Computed values

Within optB88-vdW, AgF2I2Y in R3m is found to have a mean electron mass of 2.85 electron masses. Within GGA-PBEsol, BaO6PbTi2 in Pmm2 (uniaxial ε_[001] = +2%, ε⊥ = 0) (remark: doubtful) is found to have a mean electron mass of 0.71 electron masses. hafnium disulfide (HfS2) in P63mc was studied in PBE+D3(BJ), where its mean electron mass equals 0.56 electron masses. Within GGA-PBE, InO8Si2Ta in I-4m2 is found to have a mean electron mass of 1.48 electron masses. anatase titanium dioxide ((100) biaxial strain, ε = -3%) was studied in GGA-PBEsol, where its mean electron mass equals 0.54 electron masses. When unstrained TiO2 (anatase, I41/amd) is measured, the electron mass is 1 m_e (approximate). AlGaIn2O6 in Cm ((100)-plane biaxial strain: +1%, cell clamped out of plane) was studied in GGA-PBE, where its mean electron mass equals 0.22 electron masses. Within rSCAN, Ge3N8Sn3 in R-3m ((11-20) biaxial strain, ε = -1%) is found to have a mean electron mass of 0.17 electron masses. Mg2SeTe4Zn3 in R3m was studied in vdW-DF-cx, where its mean electron mass equals 0.13 electron masses. MoSSe7W3 in P3m1 ((0001)-plane biaxial strain: +2%, cell clamped out of plane) was studied in r²SCAN+rVV10, where its mean electron mass equals 0.45 electron masses. Within GGA-PBE, Al3As2Sb in P3m1 (shear strain of +1.5% between the [11-20] and [1-100] directions) is found to have a mean electron mass of 0.09 electron masses. wurtzite zinc sulfide in P63mc (uniaxial [11-20] strain of -3.6%) was studied in GGA-PBEsol, where its mean electron mass equals 0.17 electron masses. When unstrained ZnS (P63mc) is measured, the electron mass is 0.28 m_e (experimental value quoted from Madelung's 1992 compilation). scheelite-type zirconium germanate was studied in GLLB-SC, where its mean electron mass equals 0.86 electron masses. BiCl12Cs4Nb in R-3m was studied in r²SCAN (remark: doubtful), where its mean electron mass equals 4.82 electron masses. hafnium titanate (HfTiO4) in Pmn21 (pressure: 2 GPa) was studied in vdW-DF-C09 (remark: doubtful), where its mean electron mass equals 1.53 electron masses. Within GGA-PBEsol, Ge7Si9 in Pm ((010)-plane biaxial strain: +2.4%, cell clamped out of plane) (remark: doubtful) is found to have a mean electron mass of 0.23 electron masses. CrSi2 in P6422 (+2.4% uniaxial strain along [0001]) was studied in GGA-PBE, where its mean electron mass equals 0.84 electron masses. When unstrained CrSi2 (C40, P6222) is measured, the electron mass is 12 m_e (density-of-states). Within rev-vdW-DF2, AlB3N3P in Imm2 (pressure: 3 GPa) is found to have a mean electron mass of 0.56 electron masses. Within GGA-PBEsol, PdSnTh in F-43m is found to have a mean electron mass of 0.23 electron masses. potassium sodium niobate (KNaNb2O6) in R3m was studied in r²SCAN, where its mean electron mass equals 0.95 electron masses. Within r²SCAN, Li2CdTa2O7 in I4/mmm is found to have a mean electron mass of 0.70 electron masses. γ-copper(I) iodide in F-43m was studied in GFN1-xTB (tight binding), where its mean electron mass equals 0.16 electron masses. Experiment gives CuI (F-43m) an electron mass of 0.3 m_e (from emission band temperature shift, exciton-electron collision emission). O6Si2Zr in C222 (pressure: 3 GPa) was studied in GGA-PBEsol, where its mean electron mass equals 0.59 electron masses. Within GGA-PBE, N8SiZr5 in I-4 is found to have a mean electron mass of 2.27 electron masses. Within GGA-PBEsol, ScIn3O6 in Cm is found to have a mean electron mass of 0.25 electron masses. natisite-type GeLi2O5Ti (pressure: 10 GPa) was studied in DFT-LDA, where its mean electron mass equals 4.06 electron masses. Within r²SCAN, Ba3O9Ti2Zr in Cmm2 ((100) biaxial strain, ε = +0.8%) is found to have a mean electron mass of 0.71 electron masses. HfS8Zr3 in I-42m (pressure: 1 GPa) was studied in GGA-PBE, where its mean electron mass equals 0.26 electron masses. Ba2HfO6Pb in P4/mmm was studied in optB88-vdW+U (remark: doubtful), where its mean electron mass equals 0.26 electron masses. Within PBEsol+D3, MgB2Br8 in P-3m1 (remark: doubtful) is found to have a mean electron mass of 0.85 electron masses. Within PBE+D3, NaNO2 in Imm2 (-1% uniaxial strain along [010]) is found to have a mean electron mass of 2.93 electron masses. Within r²SCAN, BaSr2Zr3O9 in P-3m1 (on the lattice of BaSr2Ti3O9) is found to have a mean electron mass of 0.45 electron masses. O6SnSrTi2 in P4mm was studied in PW91 (remark: doubtful), where its mean electron mass equals 0.71 electron masses.